First-principles data

Task: estimate the vdW-DF3-opt2 result for orthorhombic Gd2Ba3P4S16 (Pbcn) (remark: in its own antiferromagnetic order).
Answer: magnetic moment 0.00 μB/atom

Task: estimate the vdW-DF-cx result for rock-salt calcium monoselenide.
Answer: C33 120 GPa, C44 27.3 GPa and C66 27.3 GPa

Q: What does r2SCAN+D4 give for Heusler MnCo2Si (Fm-3m)?
A: The cell parameter a is 5.569 angstrom.
In experiments on MnCo2Si (Fm-3m), a = 5.646 Å (powder X-ray diffraction).

Task: estimate the r2SCAN+D4 result for hexagonal Sn3Zr5 (P6_3/mcm).
Answer: cell volume per atom 22.6 Å^3/atom

Task: estimate the BEEF-vdW result for beta-manganese monoboride.
Answer: cell parameter a 5.473 angstrom, unit-cell parameter b 2.979 angstrom and unit cell dimension c 4.128 angstrom
In experiments on it, a = 5.563, b = 2.977, c = 4.147 Å (300 K, diffraction, on the paper's own axes).

Q: What does revPBE+D3 give for A15 vanadium-gallium?
A: The cell volume per atom is 12.8 Å^3/atom.

Task: estimate the HSE06 hybrid DFT result for triclinic dipotassium dimolybdate (P-1).
Answer: electronic contribution to the dielectric constant 2.90

Task: estimate the r2SCAN meta-GGA result for thiospinel V2CuS4.
Answer: local spin moment on Cu 0.12 Bohr magnetons and local spin moment on V 1.47 Bohr magnetons

Q: What does vdW-DF2 give for chromium aluminium carbide MAX phase (P6_3/mmc)?
A: The formation energy from the elements is -0.09 eV per atom.

Q: What does GGA-PBEsol give for antifluorite disodium telluride?
A: The formation energy from the elements is -0.90 eV per atom.
In experiments on Na2Te (Fm-3m), the formation enthalpy is -334.7 kJ/mol (cubic, 298 K).

Q: What does rev-vdW-DF2 give for orthorhombic OsNaO3 (Pnma) (remark: in its own antiferromagnetic order)?
A: The magnetic moment is 0.00 μB/atom.

Q: What does SCAN give for PbBiO2Cl (Cmcm)?
A: The calculated minimum direct energy gap is 2.37 eV.
In the lab, it shows an optical gap of 2.45 eV (at an unstated temperature, by diffuse reflectance, on a powder).